Computed values

SCAN run on NbAs [I41md] finished: computed bandgap energy = 0.00 eV [observed: band gap 0 eV (metallic, no gap)]
SevenNet-l3i5 (machine-learned potential) run on ScZnInO4 [R3m] finished: Hill shear modulus = 50.38 GPa, Hill Young's modulus EH = 134.9 GPa, elastic stiffness constant C11 = 222.3 GPa, elastic stiffness constant C12 = 132.9 GPa, elastic stiffness constant C13 = 86.10 GPa, elastic stiffness constant C33 = 209.3 GPa
MACE-MPA-0 (machine-learned potential) run on ScSbO4 [P-4m2] finished: mean atomic volume = 11.0 Å³/atom
GGA-PBEsol run on tetragonal Cu3Au5 [#139], -2.4% axial strain in the [110] direction finished: cell parameter along the c axis = 7.743 Å, mass density = 16.26 g/cc, ⟨dNN⟩ = 2.740 Å, shortest bond length from Cu to its first coordination sphere = 2.740 Å, largest Cu–ligand distance in the first coordination shell = 2.785 Å, mean lateral strain ε_lat = 1.089 %
GGA-PBEsol run on wurtzite gallium bismuthide finished: bulk modulus = 42 GPa
r²SCAN run on cubic PTO [#221], initialized in Pm-3m symmetry finished: ⟨dNN⟩ = 2.133 Å, unit-cell edge length a = 3.940 Å, minimum nearest-neighbour distance for Pb = 2.786 Å [observed: a = 3.97 Å (cubic)]
LDA run on Ru5Si3 [Pbam], -2.4% uniaxial strain along [001] finished: largest Si–ligand distance in the first coordination shell = 3.092 Å, mean lateral strain ε_lat = 0.959 %
GGA-PBEsol run on 2H delafossite silver aluminate, +4.5% biaxial strain parallel to (0001), zero out-of-plane strain (remark: without LO-TO splitting) finished: highest Γ-point phonon frequency = 716 1/cm [observed: unstrained AgAlO2 (3-layer polytype, R-3m): highest zone-centre phonon 711 cm⁻¹ (powder, Raman)]
PET-OMAD-S (machine-learned potential) run on trigonal Pb3C2Ge [#156], at a pressure of 1 GPa finished: mean atomic volume = 21.7 Å³/atom
rev-vdW-DF2 run on PbAl2HfO6 [P4/mmm], on the lattice of BaAl2HfO6 finished: electron effective mass = 0.49 mₑ
MACE-MPA-0 (machine-learned potential) run on tetragonal LaPd2Sb2 [#129], +1% biaxial strain parallel to (100), zero out-of-plane strain finished: strain energy Es = 2.774 meV per atom, average of the two in-plane principal stresses (tension taken as positive) = 1.852 GPa
r²SCAN run on rhombohedral La2Ag17 [#166] finished: mass density = 9.316 g/cc, ⟨dNN⟩ = 2.845 Å, unit-cell edge length a = 9.591 Å, cell parameter along the c axis = 14.17 Å, average first-shell bond length around the Ag site = 2.952 Å